Simulation summary

| crystal | symmetry | system | theory | remark | volume [Å³/atom] | experiment |
|---|---|---|---|---|---|---|
| SnC | P63mc | +1.6% uniaxial strain along [11-20] | optB88-vdW | - | 17.0 | - |
| C15 ScCo₂ | - | - | HISS | doubtful | 14.3 | volume = 13.63 Å³/atom (diffraction) |
| Ca₂RhPt₃ | R3̄m, #166 | - | MACE-MPA-0 (machine-learned potential) | - | 18.7 | - |
| Rb₂MgCaF₆ | Fm3̄m, #225 | - | PET-MAD-S 1.6 (machine-learned potential) | - | 15.3 | - |
| post-aragonite calcium carbonate | Pmmn, #59 | - | r²SCAN | - | 10.6 | CaCO3 (R-3c): volume = 12.29 Å³/atom (298 K, diffraction) |
| Fe₃Co₃Pd₂ | P4mm, #99 | - | EAM (force field) | - | 12.2 | - |
| ZrAu₃ | Pmmn, #59 | - | optB88-vdW | - | 18.6 | - |
| CoRuP2 | P21/m | +0.5% uniaxial strain along [010] | MACE-MPA-0 (machine-learned potential) | - | 12.7 | - |
| V₈Ga₄BC₃ | R3m, #160 | - | GGA-PBEsol | - | 11.8 | - |
| ordered PbS₀.₄Se₀.₂Te₀.₄ | I4mm, #107 | (110) biaxial strain, ε = +2.4% | r²SCAN | - | 32.5 | - |
| distrontium diborate (Sr₂B₂O₅) | Immm, #71 | - | GGA-PBEsol | - | 15.6 | Sr2B2O5 (P21/c): volume = 13.56 Å³/atom (diffraction) |
| ZrIr₂Co | P4/mmm, #123 | (100) biaxial strain, ε = -3.6% | HISS+SOC | - | 14.3 | - |